Calculated properties

rock-salt tantalum(IV) carbide (Fm-3m) by r2SCAN+D4 -> volume 11.1 Å³ per atom [measured: volume = 11.04 Å³/atom (diffraction)]
Bi1 P2 S7 Tl2 (C2/c) by LAK -> volume 27.9 Å³ per atom [measured: volume = 25.30 Å³/atom (175 K, diffraction)]
ZrGeO4 (I41/a) by HSE06+D3 -> volume 10.2 Å³ per atom [measured: volume = 10.41 Å³/atom (diffraction)]
antifluorite Li2Se (Fm-3m) by PBE0 -> volume 17.8 Å³ per atom [measured: volume = 18.05 Å³/atom (diffraction)]
trirutile-type nickel tantalate by HSEsol -> volume 11.1 Å³ per atom [measured: volume = 11.33 Å³/atom (diffraction)]
zinc-blende cadmium monosulfide by optB88-vdW -> volume 25.7 Å³ per atom [measured: volume = 24.81 Å³/atom (diffraction)]
CaAl2Si2O7(OH)2·H2O (Cmcm) by PBE0 -> volume 8.9 Å³ per atom [measured: volume = 8.88 Å³/atom (295 K, diffraction)]
CaCu5-type LaNi5 (P6/mmm) by PBEsol -> volume 13.7 Å³ per atom [measured: volume = 14.46 Å³/atom (diffraction)]